First-principles data

Q: What does DFT (PBE) give for a (11-20)-oriented surface of hexagonal BCV in P-6m2 (5.5 Å thick layer)?
A: The electron work function is 4.99 eV.

Q: What does DFT (r2SCAN) give for the point defect V_Ge^{0} (site 2 of 3) in rhombohedral Ge7Si in R3m (biaxially strained by +1.6% in the (111) plane, supercell of 32 atoms, silicon-rich) (remark: doubtful: it includes the strain energy of another functional's geometry)?
A: The E_form is 3.43 eV.

Task: estimate the HSE06@PBE result for tetragonal GaO4P in I-4.
Answer: computed minimum direct band gap 6.748 eV
In the lab, GaO4P (P3121) shows a band gap of 7.1 eV.

Task: estimate the MACE-MPA-0 (machine-learned potential) result for monoclinic GaGeNaO6Si in C2.
Answer: isotropic aggregate VS 3.579 km s⁻¹ and elastic-constant Debye temperature TD 526.0 K